Computed values

- GeSi<sub>7</sub>C<sub>8</sub> in P3m1: HSE06@PBE calculated smallest direct gap 3.917 eV
- ordered Al0.125In0.125Ga0.75As in I-42m, -1% [100] uniaxial strain: HSE06@PBE calculated smallest direct gap 1.451 eV
- BaSrTi<sub>2</sub>O<sub>6</sub> in Pm, +2.4% equibiaxial strain in (001): PBE calculated smallest direct gap 2.288 eV; vs experiment: BaSrTi2O6 (alloy, Pm-3m): smallest direct gap = 3.96 eV (film, optical transmittance)
- CsBr in Pm-3m, constrained to the TlBr lattice: B3LYP calculated smallest direct gap 5.950 eV; vs experiment: unstrained CsBr (CsCl type, Pm-3m): band gap = 7.3 eV (mostly low-temperature values)
- tetragonal BaTiO<sub>3</sub>, +1.2% strain applied along the [110] axis: PBEsol calculated smallest direct gap 2.089 eV; vs experiment: unstrained BaTiO3 (tetragonal, P4mm): smallest direct gap = 3.05 eV (single crystal, 298 K, from k^2 extrapolation, optical absorption edge)
- Cu<sub>2</sub>InGaO<sub>4</sub> in P-3m1, +1% strain applied along the [0001] axis: SCAN calculated smallest direct gap 1.397 eV
- GeHfO<sub>3</sub> in Amm2: r²SCAN calculated smallest direct gap 3.381 eV
- HfZrN<sub>2</sub>O in Cm, (010) plane strained biaxially by +4.5%, remaining dimensions unchanged: mBJ calculated smallest direct gap 2.736 eV
- Ge<sub>3</sub>Hf<sub>2</sub>SnO<sub>9</sub> in P3m1: PBEsol calculated smallest direct gap 3.163 eV
- cubic perovskite PbGeO<sub>3</sub>, -1% strain applied along the [001] axis: HSE06 calculated smallest direct gap 3.004 eV
- InAu<sub>7</sub>O<sub>4</sub> in C2/m, (100) plane strained biaxially by +3%, remaining dimensions unchanged: HSE06@PBE calculated smallest direct gap 1.470 eV
- anti-CdCl2-type Cs<sub>2</sub>O, -1.2% equibiaxial strain in (0001): HSE06@PBE calculated smallest direct gap 2.903 eV; vs experiment: unstrained Cs2O (R-3m): smallest direct gap = 2.2 eV (powder, 4.2 K, optical absorption)
- Ga<sub>3</sub>AlAs<sub>4</sub> in P3m1, uniaxial ε_[0001] = +3.6%, ε<sub>⊥</sub> = 0: GW (G₀W₀@PBE) calculated smallest direct gap 1.050 eV; vs experiment: Ga0.75Al0.25As (alloy, F-43m): band gap = 1.81 eV (film, 300 K, direct, reflectivity)
- CdInScO<sub>4</sub> in R3m: PBEsol calculated smallest direct gap 1.255 eV
- TiO2 in Pca21, on the lattice of HfO2: optB86b-vdW calculated smallest direct gap 2.041 eV; vs experiment: unstrained TiO2 (anatase, I41/amd): smallest direct gap = 3.98 eV (experiment quoted from earlier work)
- HfSiO4 in R-3m: r²SCAN calculated smallest direct gap 2.203 eV
- ScTlS<sub>2</sub> in P6<sub>3</sub>/mmc: B3LYP calculated smallest direct gap 3.054 eV
- PbSiP<sub>2</sub> in R3m: HSE06 calculated smallest direct gap 1.565 eV
- Sr2MgWO6 in I4/m, -2.4% biaxial strain in the (001) plane: PBE0@PBE calculated smallest direct gap 5.603 eV; vs experiment: unstrained Sr2MgWO6 (I4/m): optical gap = 3.6 eV (onset of absorption, approximate)
- InPS<sub>4</sub> in I-4, +2% strain applied along the [100] axis: LDA calculated smallest direct gap 2.228 eV; vs experiment: unstrained InPS4 (I-4): band gap = 3.44 eV
- wurtzite GaAs, -1.2% equibiaxial strain in (0001): r²SCAN calculated smallest direct gap 1.039 eV; vs experiment: unstrained GaAs (zincblende, F-43m): band gap = 1.4 eV
- SiC<sub>2</sub> in P-3m1, +0.5% equibiaxial strain in (0001): r²SCAN calculated smallest direct gap 2.499 eV
- BaSr<sub>2</sub>Zr<sub>3</sub>O<sub>9</sub> in P-3m1, constrained to the BaSr<sub>2</sub>Ti<sub>3</sub>O<sub>9</sub> lattice: WC calculated smallest direct gap 3.462 eV
- WSe<sub>3</sub> in P4/ncc: revTPSS calculated smallest direct gap 0.571 eV
- Ga2SeS, sheet, +0.5% biaxial strain in its plane: HSE06@PBE calculated smallest direct gap 3.460 eV
- Na<sub>5</sub>InSe<sub>2</sub>S<sub>2</sub> in P2<sub>1</sub>, -1% strain applied along the [001] axis: PBE0@PBE calculated smallest direct gap 3.381 eV
- Ag<sub>2</sub>CO<sub>3</sub> in C2/m: PBE+D3 (remark: doubtful: it relaxed to a cell whose proportions differ from the given one's by over 8%) calculated smallest direct gap 0.410 eV
- ScB<sub>7</sub>P<sub>8</sub> in P-6m2: vdW-DF-cx calculated smallest direct gap 0.199 eV
- γ-WO<sub>3</sub>, +0.8% strain applied along the [001] axis: revTPSS (remark: doubtful: the cells may differ in a second way, such as a distortion that only some of them made, so their differences needn't come from the stated change) calculated smallest direct gap 1.122 eV; vs experiment: unstrained WO3 (P21/c): smallest direct gap = 3.5 eV (direct optical gap, photoelectrochemical)
- InAlN<sub>2</sub> in P3m1, -1.5% equibiaxial strain in (0001): GW (G₀W₀@PBE) calculated smallest direct gap 1.963 eV; vs experiment: Al0.5In0.5N (alloy, wurtzite, P63mc): optical gap = 2.56 eV (film, sputtered on sapphire, degenerate n-type 10^20-10^21 cm-3, Burstein-Moss shifted)
- Ga<sub>6</sub>AlInP<sub>8</sub> in Pm, +1.6% strain applied along the [010] axis: GLLB-SC calculated smallest direct gap 2.178 eV
- LaHfNO<sub>2</sub> in Pmma: r²SCAN calculated smallest direct gap 1.703 eV; vs experiment: LaHfNO2 (Pnma): band gap = 3.35 eV